Calculated properties

compound  symmetry  system  observed  theory  remark  atomic volume [A^3/atom]
CuInSi2O6  R3  -  -  PBEsol  -  10
MgCu5S5Se  P3m1, no. 156  +0.75% isotropic strain within the (0001) plane  -  r2SCAN  -  19
B7N2P5  I-4m2, no. 119  -  -  r2SCAN  -  10
C11H24Cl6Ga2Te2  P-1, no. 2  pressurized to 1 GPa  -  PET-OMat-S+D3(BJ) (machine-learned potential)  -  12
ZnTiCl6  R-3, no. 148  -  -  PET-MAD-S 1.6 (machine-learned potential)  -  22
HfTiTl4Al6  Amm2, no. 38  -  -  PBEsol  -  20
NiRhPdGa  F-43m, no. 216  -2% isotropic strain within the (001) plane  -  PBEsol  -  13
Pt2In3  P-3m1  -3% uniaxial strain along [11-20]  -  r2SCAN  -  20
Pb7Bi2  P-31m, no. 162  -2.4% isotropic strain within the (0001) plane  -  LDA  -  28
Hf3SnSe7Te  P3m1, no. 156  -  -  rev-vdW-DF2  -  26
molybdenum(IV) telluride  P2_1/m, no. 11  -  MoTe2 (P63/mmc): volume = 24.96 Å³/atom (diffraction)  rev-vdW-DF2  -  26
PdCuPSeS  Cmc2_1, no. 36  -  -  SevenNet-0 (machine-learned potential)  doubtful: it relaxed to a cell whose proportions differ from the given one's by over 8%  19
SrIn  P6_3/mmc, no. 194  -  -  HSE12s  -  42
TiVN2  R-3m, no. 166  -  -  GFN1-xTB (tight binding)  -  8
Pt2VNiGe2  P-4m2, no. 115  -  -  PBEsol  -  15
Sr4Zr3O10  I4/mmm  +1% uniaxial strain along [100]  -  SevenNet-l3i5+D3(BJ) (machine-learned potential)  -  15